DFT results

Crystal, Symmetry, Case, Functional, Remark, Result, experimental value
Sc2AlRu3, #164, -, LAK, -, DOS within ~0.4 eV of EF 0.765 states/eV per atom, -
ordered In0.5Ga0.5Se, #12, "2D sheet, 4-layer stack", HSE06@PBE, -, calculated bandgap 1.50 eV, -
HfSnS2Se2, -, 2D sheet, PBE, doubtful, E_vac − EF 5.89 eV, -
WMoSe3Te, #26, -, PET-MAD-S 1.6+D3(BJ) (machine-learned potential), -, bulk elastic modulus 44 GPa, -
GaAl3N3P(11-20), #156, 8.3 Å thick, r2SCAN, doubtful: it includes the strain energy of another functional's geometry, specific surface energy 0.97 J/m^2, -
ZrSnS2Se2, #6, "2D sheet, 2-layer stack", LDA, doubtful, E_vac − EF 6.28 eV, -
Sn2PbSeTe2(11-20), #156, 4.4 Å thick, HSE06@PBE, -, valence band maximum below the vacuum level 4.85 eV, -
GeSb2Se4, -, 2D sheet, rev-vdW-DF2, doubtful, valence band maximum below the vacuum level 5.01 eV, -
CsGdCdTe3, #63, "neutral tellurium interstitial (Te_i), pure-element reservoirs, 36-atom supercell", PBEsol, -, ΔEf 1.36 eV, -
MoPI, #186, "2D sheet, 2-layer stack", PBE+D3(BJ), doubtful, E_vac − EF 5.18 eV, -
ordered Sc0.6In0.4N, #12, -, PBE, -, average electron effective mass 0.49 m_e, -
ordered Hf0.4Ti0.6N, #166, "substitutional carbon impurity at the nitrogen site (C_N) (next to 6 Hf), doped with 20% carbon", optB86b-vdW, -, DOS within ~0.4 eV of EF 0.377 states/eV per atom, -
α-cristobalite germanium(IV) oxide(001), #92, 7.3 Å thick, LDA, -, valence band maximum below the vacuum level 8.10 eV, -
ordered Si0.875Ge0.125, #146, -, SevenNet-l3i5 (machine-learned potential), -, volume per atom 18.9 Å^3/atom, -
ordered Ga0.5Al0.5P, -, "(11-20)-oriented film, ~8 Å thick ({110} of the parent cubic lattice), outermost P replaced by N", vdW-DF, -, CBM depth below vacuum 4.75 eV, -
Mg3Al2O6, #160, -, revPBE+D3(BJ), -, calculated largest spacing between adjacent energy levels near the Fermi level 3.851 eV; calculated energy of the lowest unoccupied state relative to the highest occupied state 3.851 eV, -
FeB-type manganese monoboride, -, -, MACE-MPA-0 (machine-learned potential), -, volume per atom 8.0 Å^3/atom, volume 8.58 Å³/atom (diffraction)
ZnCdSn2O6, #146, -, MS2, doubtful: it includes the strain energy of another functional's geometry, formation energy per atom -1.53 eV/atom, -
CdHgTe2, -, "(11-20) film, about 9 Å thick ({110} on the underlying cubic axes), with S for the outermost Te", BLYP, -, calculated smallest direct gap 0.690 eV, -
Pt3NiSi4, #8, -, revTPSS, -, calculated bandgap 0.00 eV, -
PbSiC2, #156, "substitutional nitrogen impurity at the carbon site (N_C) (next to 1 Si), doped with 25% nitrogen", PBEsol, doubtful, total magnetic moment per cell 0.187 μB; largest atomic spin magnetic moment 0.049 μB, -
CeFeCoGe2, #119, -, PBE, -, DOS within ~0.2 eV of EF 1.036 states/eV per atom, -
ordered Si2.5Ge1.5C, #5, "neutral germanium-on-silicon antisite (Ge_Si) (site 2 of 3), cell size N_atoms = 30", HSE06, -, calculated largest spacing between adjacent energy levels near the Fermi level 1.168 eV; calculated energy of the lowest unoccupied state relative to the highest occupied state 1.168 eV, -
InAl3NAs3, Pmm2, -, PBE, -, volume per atom 21.1 Å^3/atom, -